Computed values

| compound | space group | case | measured | method | IP [eV] |
|---|---|---|---|---|---|
| hexagonal Ga1 Se1 | No. 187 | free-standing 2D crystal, 2 layers | Ga1 Se1 (P-6m2): ionisation energy 5.4 eV (ultraviolet photoemission in ultrahigh vacuum) | PBEsol+D3(BJ) | 5.47 |
| ScCuTe2 | P3m1 | (11-20) surface, 6.3 Å film | - | DFT-PBE | 4.88 |
| AgCl | P63mc | (10-10) surface, 10.9 Å film | AgCl (Fm-3m): ionisation energy 7.55 eV (UPS) | DFT-PBEsol | 6.42 |
| rhombohedral Hf1 O3 Sn1 | No. 148 | free-standing 2D crystal, 2 layers | - | HSE06@PBE | 5.49 |